DFT results

SrCo6O11 (P63/mmc, hexagonal) by HSE06 -> theoretical least direct gap 1.88 eV
MgBe2Te3 (Cc, monoclinic) by HSE06 -> theoretical least direct gap 3.13 eV, theoretical band gap with spin-orbit coupling 2.50 eV
Au2InAlO4 (P-3m1, trigonal) by HSE06 -> theoretical least direct gap 3.01 eV
HgZnGeS4 (I-4) by HSE06 -> theoretical least direct gap 2.42 eV, theoretical band gap with spin-orbit coupling 2.39 eV
Th3AsN3 (R3m, rhombohedral) by HSE06 -> theoretical least direct gap 1.65 eV, theoretical band gap with spin-orbit coupling 1.44 eV
KNbS2 (P63/mmc, hexagonal) by HSE06 -> theoretical least direct gap 1.60 eV, theoretical band gap with spin-orbit coupling 1.29 eV
Sr5Au2O8 (I4/mmm, tetragonal) by HSE06 -> theoretical least direct gap 2.98 eV
samarium oxide iodide (P4/nmm, tetragonal) by HSE06+D3 (remark: 4f levels left out) -> theoretical least direct gap 4.58 eV, theoretical band gap with spin-orbit coupling 4.17 eV
KBiO2 (C2/c, monoclinic) by HSE06 -> theoretical least direct gap 2.72 eV
TaNb2O6 (P21/c, monoclinic) by HSE06 -> theoretical least direct gap 0.68 eV
rhombohedral C60 polymer (carbon) by HSE06 -> theoretical least direct gap 1.45 eV [measured: C (Fd-3m): smallest direct gap = 7.3 eV (ultraviolet reflectance with Kramers-Kronig analysis)]
ordered Sn0.5Ge0.5O2 (Cmmm, orthorhombic) by HSE06 -> theoretical least direct gap 3.06 eV, theoretical band gap with spin-orbit coupling 3.06 eV, density 6.66 g/cm³, energy above competing phases 51 meV/atom
BaZn2O3 (Immm, orthorhombic) by HSEsol -> theoretical least direct gap 3.74 eV, density 6.80 g/cm³, energy above competing phases 24 meV/atom
Rb2CaBr4 (I4/mmm, tetragonal) by HSE06 -> theoretical least direct gap 5.49 eV
BaSnO3 (R-3) by r2SCAN -> theoretical least direct gap 3.83 eV [measured: BaSnO3 (cubic perovskite, Pm-3m): smallest direct gap = 3.57 eV (single crystal, 300 K, STEM-EELS)]
mullite-type GdMn2O5 by r2SCAN+U -> theoretical least direct gap 1.82 eV
Ag2HgSnSeS3 (Cm, monoclinic) by HSEsol -> theoretical least direct gap 0.73 eV, density 5.98 g/cm³, energy above competing phases 6 meV/atom
Ga2ZrCl6 (P21/c) by HSE06 -> theoretical least direct gap 3.41 eV, theoretical band gap with spin-orbit coupling 3.41 eV
LiSnSe2 (Cm, monoclinic) by HSE06 -> theoretical least direct gap 2.26 eV, theoretical band gap with spin-orbit coupling 2.02 eV, density 4.39 g/cm³, energy above competing phases 32 meV/atom
pyrochlore Y2Pt2O7 by HSE06 -> theoretical least direct gap 3.64 eV
Rb2AgVSe4 (Fddd, orthorhombic) by HSE06 -> theoretical least direct gap 2.10 eV
rhenium selenide sulfide (P-1, triclinic) by HSE06 -> theoretical least direct gap 1.88 eV [measured: ReSeS (alloy, P-1): optical gap = 1.39 eV (exciton peak in optical absorption)]
Ti3VO8 (C222, orthorhombic) by r2SCAN+U -> theoretical least direct gap 1.33 eV
CsAuSe2 (P4/mbm, tetragonal) by HSE06 -> theoretical least direct gap 2.11 eV, theoretical band gap with spin-orbit coupling 1.77 eV